[vdW-DF3-opt2] cobalt nickel germanide CoNi6Ge4 (P3m1, no. 156), neutral Ge(i) defect, 33-atom cell, chemical potentials of the pure elements (remark: doubtful: it includes the strain energy of another functional's geometry): formation energy = 0.5 eV
[r²SCAN] Y2Ga6As7N (Amm2, no. 38): mean distance from As to its 3 nearest neighbours = 2.569 Å
[AM05] Fe2Au4Pd3 (C2/m): magnetic moment = 0.8 μB per atom
[r²SCAN] MgTl2SiTe4(100) surface (I-42m, no. 121), film 16.7 angstroms in thickness: ionization energy = 5.7 eV
[HSE06] Pd7Ag2 (P-31m), (11-20) surface, 9.6 Å film: work function = 4.9 eV
[BEEF-vdW] Ga6Al2P7Sb (P1), Zn substituting for Al (next to 2 P and 2 Sb), 1 in 4 (remark: doubtful: it includes the strain energy of another functional's geometry): substitution energy = 0.5 eV
[HISS] praseodymium oxide iodide (PrOI) (Cmme, no. 67): largest spin moment on one atom = 1.913 μB
[HSE06] Mg3AgCu2 intermetallic (P4/mmm, no. 123), (110) facet, film 4.4 angstroms in thickness: work function = 3.7 eV
[r²SCAN] B4PAsBiSb (Pm): volume = 16 Å³ per atom
[r²SCAN] SrYAgSTe2(010) surface (Cmcm, no. 63), film 14.3 angstroms in thickness: surface energy = 0.6 J/m²
[r²SCAN] Fe5Zn intermetallic (Cmmm, no. 65), (010) facet, film 5.9 angstroms in thickness: work function = 4.8 eV
[HSE06] Ag4Al3 intermetallic (R3, no. 146), neutral V(Ag) defect (site 2 of 2), 28-atom host supercell, Ag-rich regime (remark: doubtful: it includes the strain energy of another functional's geometry): formation energy = 0.6 eV
[r²SCAN] tantalum disilicide (TaSi2) (P3112, no. 151), Ca(Ta) defect, 1 out of 9: lattice constant a = 4.815 Å, lattice constant c = 6.651 Å, mean distance from the doped site to its 10 nearest neighbours = 2.784 Å, change in volume per atom = 2.748 %
[PET-OMat-S (machine-learned potential)] Cs2TeCl4Br2 (I4/mmm): formation energy = -1.4 eV per atom
[PBEsol] magnesium titanium nitride MgTiN2 (R-3m, no. 166), (11-20) facet, film 13.5 angstroms in thickness: surface energy = 2.5 J/m²
[r²SCAN+D3(BJ)] hafnium platinum sulfide HfPt2S6 (R-3, no. 148), Bi(Hf) defect, 1 out of 4: lattice constant a = 6.122 Å, lattice constant c = 17.09 Å, mean distance from the doped site to its 6 nearest neighbours = 2.669 Å, change in volume per atom = 0.899 %
[PBEsol] palladium copper germanide Pd8CuGe2 (Immm, no. 71), (001) facet, film 17.2 angstroms in thickness: calculated band gap = 0.0 eV
[PBEsol] Na (Im-3m), (111) surface, 4.8 Å film (remark: doubtful): density of states within about 0.2 eV of the Fermi level = 0.545 states/eV per atom
[AM05] strontium tetraborate (SrB4O7) (Pmn21, no. 31), Ge(B) defect (site 2 of 2), 1 out of 16: calculated widest gap near the Fermi level = 3.201 eV, calculated gap between filled and empty levels = 0.715 eV; vs observed: undoped SrB4O7 (orthorhombic Pmn21): optical gap = 10.33 eV (optical absorption edge)
[PBEsol] Pb2CdSSe2(110) surface (I4mm, no. 107), film 11.9 angstroms in thickness: ionization energy = 4.5 eV
[r²SCAN] NaAlP2S6 (Fdd2, no. 43), neutral V(S) defect (site 2 of 3), simulation box of 40 atoms: largest shift of a host atom = 0.363 Å
[mBEEF] Mg3Zr4 intermetallic (P63/m, no. 176), (0001) facet, film 9.9 angstroms in thickness: density of states within about 0.2 eV of the Fermi level = 1.049 states/eV per atom
[HSE06] sodium bismuth tantalum oxide NaBi2TaO6 (R3, no. 146), W(Ta) defect, 1 out of 4 (remark: doubtful: it includes the strain energy of another functional's geometry): substitution energy = 4.0 eV
[HSE06] Ta8Ag intermetallic (I4/mmm, no. 139), (110) facet, film 13.6 angstroms in thickness (remark: doubtful: it includes the strain energy of another functional's geometry): surface energy = 3.0 J/m²
[rev-vdW-DF2] titanium tin platinum selenide TiSnPtSe6 (P312, no. 149) (remark: doubtful: the cell and its end members may not have kept one structure): energy of mixing from Sn2PtSe6 and Ti2PtSe6 in the P-31m structure = 61.77 meV/atom
[r²SCAN] CrRh6Ga (P4/mmm), neutral Ga-on-Rh antisite (next to 4 Ga and 8 Rh), 32-atom cell, from the pure elements: formation energy = -0.7 eV
[PBEsol] scandium aluminum niobium oxide Sc2AlNbO7 (Cm, no. 8): elastic Debye temperature = 508.8 K
[rMS-RPBEl] MgBeZn2O4 (I-42m), neutral Be-on-Zn antisite, 40-atom cell, from the pure elements (remark: doubtful: it includes the strain energy of another functional's geometry): formation energy = -2.6 eV
[AM05] Ti2Ge (P4/nmm), Mn substituting for Ti (5-fold site), 1 in 16 (remark: doubtful: it includes the strain energy of another functional's geometry): substitution energy = 1.7 eV
[rev-vdW-DF2] iridium diphosphide (IrP2) (P21/c, no. 14), (010) facet, film 5.8 angstroms in thickness: ionization energy = 5.5 eV
[r²SCAN+SOC] RuNiAl12 intermetallic (Amm2, no. 38), neutral V(Al) defect (next to 10 Al and 1 Ru), simulation box of 42 atoms: density of states within about 0.4 eV of the Fermi level = 0.347 states/eV per atom
[HSE06] yttrium iridium silicide Y2IrSi (C2, no. 5), Ag(Ir) defect, 1 out of 7: substitution energy = 1.6 eV